DFT results

* RaCdSbF [P4/nmm, #129]: r2SCAN computed largest eigenvalue gap in the neighborhood of the Fermi level 0.407 eV, computed HOMO-LUMO gap 0.407 eV
* RbCrO<sub>3</sub>Cl [P2<sub>1</sub>/c, #14], neutral Li<sub>i</sub>, calculated in a cell of 24 atoms: HSE06 computed largest eigenvalue gap in the neighborhood of the Fermi level 2.009 eV, computed HOMO-LUMO gap 0.252 eV, net spin magnetisation per cell 1 μB, largest atomic spin magnetic moment 0.648 μB
* GaAl<sub>2</sub>As<sub>2</sub>Sb [Imm2, #44]: TASK computed largest eigenvalue gap in the neighborhood of the Fermi level 1.914 eV, computed HOMO-LUMO gap 1.914 eV
* GaS [R-3m], Fe substituting for S, 1 in 26: HSE06 computed largest eigenvalue gap in the neighborhood of the Fermi level 1.796 eV, computed HOMO-LUMO gap 1.796 eV, net spin magnetisation per cell 2 μB, largest atomic spin magnetic moment 2.961 μB [observed: GaS (3-layer polytype, R-3m): band gap = 2.55 eV (film, room-temperature photoluminescence)]
* ZnTe [P6422], Hg substituting for Zn, 3.7% Hg: PBEsol computed largest eigenvalue gap in the neighborhood of the Fermi level 0.375 eV, computed HOMO-LUMO gap 0.375 eV [observed: undoped ZnTe (cubic, F-43m): band gap = 2.26 eV (300 K)]
* ZnSnSiO<sub>5</sub> [Amm2, #38], neutral Zn<sub>Sn</sub>, calculated in a cell of 48 atoms: HSE06 computed largest eigenvalue gap in the neighborhood of the Fermi level 1.596 eV, computed HOMO-LUMO gap 0.000 eV, net spin magnetisation per cell 2 μB, largest atomic spin magnetic moment 0.531 μB
* Li3IrO4 [P-1], K substituting for Li (site 1 of 2), 1 in 18: HSE06 (remark: doubtful) computed largest eigenvalue gap in the neighborhood of the Fermi level 1.702 eV, computed HOMO-LUMO gap 1.702 eV, net spin magnetisation per cell 2.011 μB, largest atomic spin magnetic moment 1.218 μB
* RbSe [P31m], K substituting for Rb (site 1 of 2), 1 in 18: evGW0@r²SCAN computed largest eigenvalue gap in the neighborhood of the Fermi level 3.166 eV, computed HOMO-LUMO gap 3.166 eV
* ordered Mg<sub>0.2</sub>Zn<sub>0.8</sub>Se<sub>0.8</sub>Te<sub>0.2</sub> [Cm, #8], neutral V<sub>Se</sub> (site 4 of 4), calculated in a cell of 30 atoms: SCAN+rVV10 computed largest eigenvalue gap in the neighborhood of the Fermi level 1.999 eV, computed HOMO-LUMO gap 1.999 eV
* Cs<sub>2</sub>Mn<sub>3</sub>Te<sub>4</sub> [Ibam, #72]: r2SCAN (remark: not the ground state) computed largest eigenvalue gap in the neighborhood of the Fermi level 1.156 eV, computed HOMO-LUMO gap 1.156 eV
* SnZnTe2, neutral Te vacancy (next to 3 Zn) in a sheet, 36-atom cell: HISS computed largest eigenvalue gap in the neighborhood of the Fermi level 1.298 eV, computed HOMO-LUMO gap 0.479 eV
* cristobalite-like GeSe<sub>2</sub> [I-42d, #122], Mg<sub>Ge</sub>, 10% Mg doping: r2SCAN (remark: doubtful: the cell's symmetry or starting geometry may have kept it from a lower structure) computed largest eigenvalue gap in the neighborhood of the Fermi level 1.707 eV, computed HOMO-LUMO gap 0.000 eV [observed: undoped GeSe2 (amorphous): optical gap = 2.1 eV (298 K)]
* NaLiPo [P4/nmm]: r2SCAN computed largest eigenvalue gap in the neighborhood of the Fermi level 1.885 eV, computed HOMO-LUMO gap 1.885 eV
* Sc<sub>4</sub>Al<sub>3</sub>N<sub>7</sub> [Cm, #8], O<sub>N</sub> (site 4 of 7), sublattice concentration 1/21: HSE06 computed largest eigenvalue gap in the neighborhood of the Fermi level 1.620 eV, computed HOMO-LUMO gap 0.000 eV
* ThPdPb [F-43m, #216]: r2SCAN computed largest eigenvalue gap in the neighborhood of the Fermi level 0.354 eV, computed HOMO-LUMO gap 0.354 eV
* La2PbSnO6 [R3], neutral La vacancy (site 2 of 2), 40-atom cell: r2SCAN computed largest eigenvalue gap in the neighborhood of the Fermi level 1.980 eV, computed HOMO-LUMO gap 0.000 eV